Q: What does DFT-PBEsol give for Li2SnWO6 (space group P4/m) (under 2.5 GPa)?
A: The change in cell volume is -1.619 %.

Task: estimate the DFT-PBEsol result for IrPtCo2Cu2 (space group P3m1) (under uniaxial strain of +1% in the [0001] direction).
Answer: volume per atom 12.5 Å³ per atom

Task: estimate the DFT-PBEsol result for ordered Ge0.25Si0.75O2 (space group P-4).
Answer: volume per atom 15.2 Å³ per atom

Q: What does HSE06@PBE give for ordered Ga0.5Al0.5N (space group P3m1) (+2.4% isotropic strain within the (0001) plane)?
A: The calculated band gap is 3.81 eV.

Q: What does PET-MAD-S 1.6 (machine-learned potential) give for Li2BiNbO6 (space group R3)?
A: The G_VRH is 82.44 GPa, the VRH Young's modulus is 202.1 GPa, the elastic stiffness c11 is 218.4 GPa, the elastic stiffness c12 is 56.69 GPa, the elastic stiffness c13 is 80.71 GPa and the elastic stiffness c33 is 235.4 GPa.

Task: estimate the DFT-PBE result for TiTeO4 (space group Cmmm).
Answer: volume per atom 12.5 Å³ per atom

Q: What does revPBE give for Lu2TiAlO6 (space group I4/m)?
A: The calculated band gap is 0.00 eV.

Task: estimate the WC result for goethite (HFeO2) (space group Pnma) (+3% biaxial strain in the (010) plane, other dimensions held).
Answer: highest spin magnetic moment among all atomic sites 3.654 Bohr magnetons
Experiment gives HFeO2 (Pnma) an ordered moment of 3.64 μB (for Fe, at 65 K, by neutron diffraction, on a powder).